Computed values

Ag1 Al1 La1 Y1 (P4mm) / BLYP (remark: doubtful: it includes the strain energy of another functional's geometry) / E_f: -0.39 eV/atom
nickel, +1.5% uniaxial strain along [111], other dimensions held / TPSS / electronic DOS in a window of about ±0.2 eV centered on the Fermi energy: 1.546 states/eV per atom / average electron speed at the Fermi level: 2.916 10⁵ m/s / spin polarization near EF: -78.97 % / largest on-site spin moment: 0.664 Bohr magnetons / E(ε) − E(0): 2.515 meV atom⁻¹ / longitudinal stress in uniaxial tension (+) or compression (−): 5.953 GPa; vs expt.: unstrained Ni (Fm-3m): ordered moment = 0.62 μB (for Ni, neutron scattering)